Task: estimate the r2SCAN+rVV10 result for Fe5 K3 S9 [No. 164].
Answer: density 3.24 g/cm³, energy above competing phases 139 meV/atom, cohesive energy 4.00 eV/atom and states at Fermi level 0.05 per eV per atom

Task: estimate the DFT (r2SCAN) result for EuGeSi [P-3m1].
Answer: volume 22 Å³/atom

Task: estimate the DFT (r2SCAN) result for As1 C1 Mn1 Na3 O3 [No. 4].
Answer: density 3.09 g/cm³, energy above competing phases 44 meV/atom and cohesive energy 4.26 eV/atom

Q: What does r2SCAN+rVV10 give for Cu1 Eu2 Ga1 Sn2 [No. 156]?
A: The shear modulus is 29.7 GPa and the Young's modulus is 73.5 GPa.

Task: estimate the DFT (r2SCAN) result for Ca7 La1 [No. 229].
Answer: volume 42 Å³/atom

Q: What does DD-r2SCANH with spin-orbit coupling give for F6 Ge1 K1 Li1 [No. 146]?
A: The excess of the least direct gap over the band gap by DD-r2SCANH is 0.07 eV.

Task: estimate the r2SCAN+U result for LiV2O5 [C2].
Answer: density 3.23 g/cm³ and energy above competing phases 44 meV/atom

Q: What does DFT (r2SCAN) give for CsLaS2 [R-3m]?
A: The net moment is 0.0 μB/atom.

Q: What does hybrid DFT (HSE06) give for As1 Ca1 K1 [No. 129]?
A: The theoretical band gap is 2.0 eV.

Task: estimate the DFT-PBE result for Ag1 Cl4 Cs1 [No. 15].
Answer: volume 35 Å³/atom

Task: estimate the DFT (r2SCAN) result for Al2 Cu1 Y1 [No. 166].
Answer: net moment 0.0 μB/atom

Task: estimate the DFT-PBE result for zircon-type TaBO4.
Answer: volume 9 Å³/atom
In experiments on it, the volume is 8.82 Å³/atom (diffraction).